Simulation summary

| Crystal | Space group | System | Method | Remark | Result | experiment |
|---|---|---|---|---|---|---|
| GaAl3O6 | R3 | Zn at the Al position (site 1 of 3), 1 out of 12 | PBEsol | - | lattice constant a 4.853 Å; unit cell dimension c 13.19 Å; average distance from the dopant site to its 6 nearest neighbors 2.047 Å; relative change in volume per atom 1.339 % | - |
| Cu3In2AlO6 | C2/m | (100) surface, 10.1 Å film | PBEsol | - | IP 5.0 eV | - |
| BiSbSe3 | R3m | two-dimensional (2D) nanosheet, 1 ML | LDA | doubtful | IP 5.8 eV | - |
| Pt2Ga3 | P-3m1 | (0001)-oriented surface, slab thickness = 10.4 Å | PBEsol | - | surface energy γ 1.2 J/m2 | - |
| Nb2Se3S | - | two-dimensional (2D) nanosheet | rSCAN | doubtful | density of states N(E) averaged over approximately EF ± 0.4 eV 0.634 states/eV per atom | - |
| Co2Ni2Al3In | I4mm | - | revPBE | - | density of states N(E) averaged over approximately EF ± 0.4 eV 0.552 states/eV per atom | - |
| InGaP2 | Pmn2_1 | - | rSCAN | - | calculated smallest direct gap 1.512 eV | InGaP2 (alloy, F-43m): band gap = 1.9 eV (295 K) |
| InGa3Se3S | P3m1 | neutral S vacancy, 32-atom supercell, +2% in-plane biaxial strain, (0001)-oriented in the ordered crystal's frame, pure-element reservoirs | r2SCAN+D4 | doubtful: it includes the strain energy of another functional's geometry | formation energy 3.8 eV | - |
| HfZrTiN3 | P3m1 | neutral Zr-on-Ti antisite, 24-atom cell, from the pure elements | PET-OMat-S (machine-learned potential) | - | formation energy 0.0 eV | - |
| YAgTe2 | P-42_1m | (100)-oriented surface, slab thickness = 17.3 Å | HSE06 | - | electron affinity χ 4.4 eV | - |
| Sc2GaAlN4 | P4/mmm | (110) surface, 4.3 Å film | PBE | - | IP 3.7 eV | - |
| Si | C2/m | - | GFN1-xTB (tight binding) | - | calculated max. energy gap near EF 0.423 eV; calculated energy gap between occupied and unoccupied states 0.423 eV | Si (phase not stated): band gap = 1.12 eV (indirect, intrinsic) |
| GaBP2 | R3m | (11-20)-oriented surface, slab thickness = 3.5 Å | LDA | - | surface energy γ 0.7 J/m2 | - |
| BaAl4 | I4/mmm | neutral Al vacancy (4-fold site), supercell size: 25 atoms, chemical potential limit: Ba-rich | PET-MAD-S 1.6 (machine-learned potential) | - | formation energy 0.9 eV | - |
| Mg3Cd | Pm-3m | (111)-oriented surface, slab thickness = 12.7 Å | PBE+D3(BJ) | - | density of states N(E) averaged over approximately EF ± 0.2 eV 0.465 states/eV per atom | - |
| hexagonal Na3Sb | P63/mmc | (0001) surface, 18.9 Å film | PBE | doubtful: it includes the strain energy of another functional's geometry | surface energy γ 0.3 J/m2 | - |